Computed values

When monoclinic As3In4P (space group #8) is calculated with PET-OMat-S (machine-learned potential), the average volume per atom is 28.9 Å3/atom.
Experiment gives InTaO4 (P2/c) a volume of 11.98 Å³/atom (diffraction). When cubic InTaO4 (indium tantalate) (space group #216) is calculated with DFT-PBEsol, the average volume per atom is 29.4 Å3/atom.
We ran DFT-PBEsol on orthorhombic Al3CuRu2 (space group #65) (at 2.5 GPa) and found that its average volume per atom is 12.9 Å3/atom.
We ran DFT (LDA) on orthorhombic Au2Rb2S3Se (space group #38) and found that its average volume per atom is 25.4 Å3/atom.